* Ga2InS3 (space group Cm): r2SCAN average volume per atom 24 Å³ per atom
* ZnAuCa (space group Pnma): r2SCAN average volume per atom 21 Å³ per atom
* hexagonal LiIO3: r²SCAN+rVV10 average volume per atom 13 Å³ per atom; vs observed: volume 13.44 Å³/atom (diffraction)
* Zr2TiMoGe2 (space group Immm): r2SCAN average volume per atom 18 Å³ per atom
* HfCl4 (space group P2/c): r²SCAN+rVV10 average volume per atom 27 Å³ per atom; vs observed: volume 27.35 Å³/atom (diffraction)
* Zn2H3BF4 (space group Pmn21): r²SCAN+rVV10 average volume per atom 12 Å³ per atom
* YScGeH (space group I4/mmm): r2SCAN average volume per atom 18 Å³ per atom
* FeMnLi2O4 (space group I-4m2): r²SCAN+U average volume per atom 9 Å³ per atom
* HgK2P2O7 (space group C2/c): r2SCAN average volume per atom 14 Å³ per atom
* Ga2O3 (space group P1): r2SCAN average volume per atom 11 Å³ per atom; vs observed: Ga2O3 (C2/m): volume 10.44 Å³/atom (273 K, diffraction)
* Al2BeSi2 (space group I-42d): PBE average volume per atom 19 Å³ per atom
* Zr2TlC (space group P63/mmc): r2SCAN average volume per atom 19 Å³ per atom